Q: What does r2SCAN+SOC give for BaSr₃ZnCd (Amm2, No. 38)?
A: The density of states within about 0.4 eV of the Fermi level is 0.877 states/eV per atom and the energy of mixing from Ba4ZnCd and Sr4ZnCd in the Cmmm structure is 5.619 meV/atom.

Task: estimate the PET-MAD-S 1.6 (machine-learned potential) result for Nb₂GaC MAX phase (P6₃/mmc, No. 194) ((112̄0) biaxial strain, ε = +2.4%) (remark: without LO-TO splitting).
Answer: highest zone-center phonon frequency 605 cm-1

Q: What does DFT (r2SCAN) give for Sr₂PbO₄ (P2₁/m, No. 11)?
A: The mean electron effective mass is 0.53 m_e.

Q: What does PET-OMat-S (machine-learned potential) give for FeAl (Imma, No. 74) (ε_biax = +3% in the (001) plane, all other strains zero)?
A: The energy relative to the unstrained cell is 19.37 meV/atom and the mean in-plane stress, positive in tension is 7.925 GPa.

Task: estimate the hybrid DFT (HSE06) result for orthorhombic LaGaO₃ ((001) biaxial strain, ε = -0.75%).
Answer: calculated smallest direct gap 5.537 eV
In the lab, unstrained LaGaO3 (orthorhombic perovskite, Pnma) shows a band gap of 4.4 eV.

Q: What does DFT-PBEsol give for Cu₃PdNi₄ (R3̄m, No. 166)?
A: The elastic constant C13 is 119.6 GPa, the elastic constant C33 is 354.8 GPa, the elastic constant C44 is 65.02 GPa, the highest zone-centre vibration of the computed cell is 310.1 cm⁻¹, the largest spin moment on one atom is 0.440 μB and the energy of mixing from PdNi and CuNi in the R-3m structure is 1.364 meV/atom.

Q: What does mBJ give for SnSi₄C₅ (I4̄m2, No. 119) (remark: doubtful)?
A: The hole mass (harmonic mean over directions) is 0.594 m_e.

Q: What does DFT (r2SCAN) give for MgCdZnS₃ (P6₃mc, No. 186)?
A: The volume is 22.5 Å³/atom.

Q: What does DFT (LDA) give for Ga₄CO₄ (I4̄, No. 82) (remark: doubtful)?
A: The hole mass (harmonic mean over directions) is 0.992 m_e.

Q: What does DFT-PBEsol give for TiPdPt (P6₃/mmc, No. 194)?
A: The bulk modulus is 210 GPa.

Task: estimate the DFT-PBEsol result for IrNiCu (P3m1, No. 156).
Answer: net magnetic moment 0.21 μB/atom

Q: What does DFT-PBEsol give for AgPO₃ (C2/m, No. 12) (remark: doubtful)?
A: The hole mass (harmonic mean over directions) is 1.112 m_e.

Task: estimate the BEEF-vdW result for CaCo2Si2 (I4/mmm) (+1% uniaxial strain along [110]).
Answer: density of states within about 0.2 eV of the Fermi level 0.470 states/eV per atom, energy relative to the unstrained cell 0.994 meV/atom and uniaxial stress, positive in tension 2.122 GPa

Q: What does rVV10 give for alpha-Bi2SeO5 (Aem2) (-1.6% biaxial strain in the (100) plane)?
A: The volume is 16.1 Å³/atom.
When unstrained Bi2SeO5 (Aem2) is measured, the volume is 15.91 Å³/atom (293 K, diffraction).

Q: What does MACE-MPA-0 (machine-learned potential) give for Ca₅VO₆ (C2/m, No. 12) (+2% [010] uniaxial strain) (remark: not the ground state)?
A: The lowest optical phonon at the zone centre (negative if imaginary) is 173.0 cm⁻¹.

Task: estimate the DFT (r2SCAN) result for InSb (Cmcm, No. 63) ((010) biaxial strain, ε = +2.4%).
Answer: longest distance from Sb to its first shell of neighbours 4.231 Å and strain normal to the (010) plane -1.386 %